Simulation summary

vdW-DF-cx predicts that MnSnTa2O8 in C2/m (spins ferromagnetic) has an atomic volume of 14.0 Å³ per atom.
r2SCAN+D4 predicts that demicheleite-(Br) (BiSBr) (-1% biaxial strain in the (010) plane) has a hole effective mass mh* harmonically averaged over directions of 1.024 m₀.
GGA-PBE gives BaSc2NbO6 in R32 (on the lattice of SrSc2NbO6) a nearest-neighbor distance averaged over all atoms of 2.025 angstrom and an average nearest-neighbor distance at the 3-coordinate Ba site of 2.501 angstrom.
GGA-PBEsol gives MgScSe₂I in I4̄m2 a K0 of 44 GPa.
GGA-PBE gives YTaO4 in I-4m2 a hole effective mass mh* harmonically averaged over directions of 2.916 m₀.
PET-MAD-S 1.6 (machine-learned potential) predicts that NbMoTiVSi₄ in Pmm2 (remark: doubtful: it relaxed to a cell whose proportions differ from the given one's by over 8%) has an atomic volume of 14.6 Å³ per atom.
GGA-PBE predicts that the tin silicide SnSi₂ in P3m1 has an atomic volume of 25.3 Å³ per atom.
r²SCAN gives Mg₂SSe in Cm an atomic volume of 24.3 Å³ per atom.
B3LYP gives the titanium platinum silicide TiPtSi in F4̄3m (-1% uniaxial strain along [001]) a calculated Eg of 2.04 eV.
r²SCAN gives GeSb₂Te₄ in R3̄m (remark: doubtful) a N(E) within ~0.2 eV of EF of 0.312 states/eV per atom.
Experiment gives ZrAl3 (Pm-3m) a = 4.05 Å (L1_2, precipitate in Al-Li alloys). Experiment gives ZrAl3 (tetragonal, I4/mmm) a density of 4.1 g/cm³. GGA-PBEsol predicts that L12 ZrAl₃ in Pm3̄m has a crystal density of 4.233 g/cm^3, a nearest-neighbor distance averaged over all atoms of 2.880 angstrom, a unit-cell parameter a of 4.072 angstrom and an average nearest-neighbor distance at the 12-coordinate Zr site of 2.880 angstrom.
HSE06@PBE predicts that ZrSiC₂ in R3m (+2.4% biaxial strain in the (0001) plane) has a calculated direct gap Eg,dir of 1.926 eV.
AM05 gives intermetallic CoCu in P6₃/mmc a magnetic moment of 0.76 μB/atom.
CHGNet 0.3.0 (machine-learned potential) gives an ultrathin sheet of molybdenum rhenium sulfide MoReS₄ (+1.6% biaxial strain in its plane) (remark: without LO-TO splitting) a highest-frequency Γ mode without LO–TO splitting of 416 cm⁻¹.
r²SCAN gives a sheet of TaSe2 (+2.4% biaxial strain in its plane) a N(E) within ~0.2 eV of EF of 0.814 states/eV per atom, an E(ε) − E(0) of 15.81 meV/atom and an average in-plane stress (tensile positive) of 3.141 N/m.
GGA-PBEsol gives intermetallic Co₂Cu in I4/mmm a ΔEf of 0.82 eV per atom.
Experimentally, Ag2Nb4O11 (R3c) has a band gap of 3.1 eV. GGA-PBEsol predicts that the silver niobium oxide Ag₂Nb₄O₁₁ in C2/m has a calculated Eg of 1.59 eV.
r²SCAN gives CsCl-type LaHg in Pm-3m a N(E) within ~0.2 eV of EF of 1.351 states/eV per atom, a Fermi-surface average of vF of 3.241 10⁵ m/s, a GH of 15.44 GPa, an isotropic Young's modulus in the Voigt–Reuss–Hill (VRH) scheme of 42.36 GPa, a c11 of 65.40 GPa and a c12 of 49.90 GPa.
PET-MAD-S 1.6 (machine-learned potential) predicts that the tin lead silicide SnPb₉Si₆ in P3m1 (remark: without LO-TO splitting) has a highest-frequency Γ mode without LO–TO splitting of 345 cm⁻¹.
PW91 predicts that the zirconium cadmium aluminum carbide Zr₄CdAlC₂ in P6̄m2 has a calculated Eg of 0.00 eV.
PET-OMAD-S+D3(BJ) (machine-learned potential) gives ZrTiN₂Br₂ in Pmm2 a frequency of the lowest Γ-point optical mode (negative values denote imaginary frequencies) of 55.45 cm⁻¹.
Measurements on HfSiO4 (I41/amd) find a static permittivity of 9.71 (powder, LCR meter at 1 MHz). GGA-PBE gives HfSiO₄ in P2₁/m an ε(0) of 13.2.
GGA-PBEsol predicts that the magnesium zinc oxide Mg₃Zn₂O₅ in C2/m has a ΔEf of -2.25 eV per atom.
HSE predicts that an ultrathin sheet of tin selenide SnSe₂ (+6% biaxial strain in its plane) has a calculated Eg of 1.68 eV.
PET-MAD-S 1.6 (machine-learned potential) gives the cobalt nickel silicide CoNi₂Si₆ in P3̄m1 (-0.75% biaxial strain in the (0001) plane) an E(ε) − E(0) of 1.507 meV/atom and a mean biaxial stress (tension positive) of -2.599 GPa.
GGA-PBEsol predicts that Li2BiSbO6 in R3 (-0.8% biaxial strain in the (0001) plane) has a conduction-band effective mass of 0.45 m₀.
Measurements on BaF2 (Fm-3m) find a band gap of 10.5 eV. HSE gives cubic BaF₂ a calculated Eg of 8.53 eV.
GGA-PBEsol predicts that Cd₄S₃Te in P3m1 has a crystal density of 5.186 g/cm^3, a nearest-neighbor distance averaged over all atoms of 2.557 angstrom, a unit-cell parameter a of 4.235 angstrom, a unit cell dimension c of 13.88 angstrom and an average nearest-neighbor distance at the 4-coordinate Cd site of 2.602 angstrom.
GGA-PBEsol predicts that MgCd2O3 in P3m1 has an atomic volume of 14.8 Å³ per atom.
In experiments on V3Sn (P63/mmc) at ambient pressure, the volume is 15.99 Å³/atom (diffraction). PET-OMat-S (machine-learned potential) predicts that D019 V₃Sn in P6₃/mmc (at 8 GPa) has an atomic volume of 14.8 Å³ per atom.
PBE+D3 gives AlB₅P₆ in P6̄2m (remark: doubtful) a conduction-band effective mass of 0.32 m₀.
MACE-MPA-0+D3(BJ) (machine-learned potential) predicts that GaAlAs2 in Cm (+1.6% uniaxial strain along [100]) has an E(ε) − E(0) of 2.108 meV/atom and an axial stress under uniaxial loading (tensile positive) of 1.851 GPa.